Simulation summary

According to LDA, ordered Zn0.8Hg0.2Te [#160] has a hole mass (harmonic mean over directions) of 0.183 m_e. At the GGA-PBEsol level, cubic Mn2FeGa (-1% biaxial strain in the (001) plane) (remark: doubtful) shows a lowest optical phonon at the zone centre (negative if imaginary) of 198.0 cm⁻¹. According to r²SCAN, Ag1 Al1 Zr2 [#123] (+0.5% uniaxial strain along [110]) (remark: without LO-TO splitting) has a highest zone-center phonon of 301 cm⁻¹. According to GGA-PBEsol, Co1 Fe2 Ir6 Zr3 [#12] has a density of 15.18 g/cm³, a mean distance to the nearest neighbour of 2.705 Å, a lattice constant a of 9.417 Å, a lattice constant b of 5.529 Å, a lattice constant c of 6.717 Å and a β of the conventional cell of 91.52 °. According to r2SCAN-L, barium calcium tungstate [#12] has a volume of 15 Å³ per atom. When Ba2CaWO6 (I4/m) is measured, the volume is 14.81 Å³/atom (diffraction). According to r²SCAN, In1 Ir1 Mg1 Zr1 [#216] has a hole mass (harmonic mean over directions) of 0.543 m_e. At the PET-OMat-S (machine-learned potential) level, Cs5 Cu1 Sb2 [#166] shows a volume of 46 Å³ per atom. According to WC, TiAuIn2 [P4/mmm] (-3.6% uniaxial strain along [001]) has a calculated band gap of 0.0 eV. According to SOGGA11, Al1 In2 [#12] (on the lattice of In2Sn) (remark: doubtful) has a density of states within about 0.2 eV of the Fermi level of 0.518 states/eV per atom. At the LDA+U level, F6 Fe1 V1 [#225] (on the lattice of FeNbF6) (remark: doubtful: the cells may be in different spin or electronic states, so their differences needn't come from the stated change) shows a magnetic moment of 0.9 μB per atom. According to MACE-MPA-0 (machine-learned potential), Fe2 Pt1 [#225] has a formation energy of 0.3 eV per atom. According to PBE0, Pt1 S2 Se2 Sn1 [#12] (+1.6% uniaxial strain along [001]) has a calculated smallest direct gap of 2.255 eV. According to r2SCAN+SOC, Cu1 Ga1 Mg1 Rh1 [#216] has a volume of 14 Å³ per atom. According to EAM (force field), Ag9 Au1 [#123] has a volume of 17 Å³ per atom. At the r²SCAN level, Al8 Ni1 Pt3 [#221] shows a lattice constant a of 5.840 Å, a density of 7.168 g/cm³ and a mean distance to the nearest neighbour of 2.477 Å. According to r²SCAN, sodium zinc arsenate [#82] has a density of 3.631 g/cm³, a mean distance to the nearest neighbour of 1.824 Å, a lattice constant a of 5.239 Å, a lattice constant c of 7.574 Å and a mean distance from the Zn site to its 4 nearest neighbours of 1.960 Å.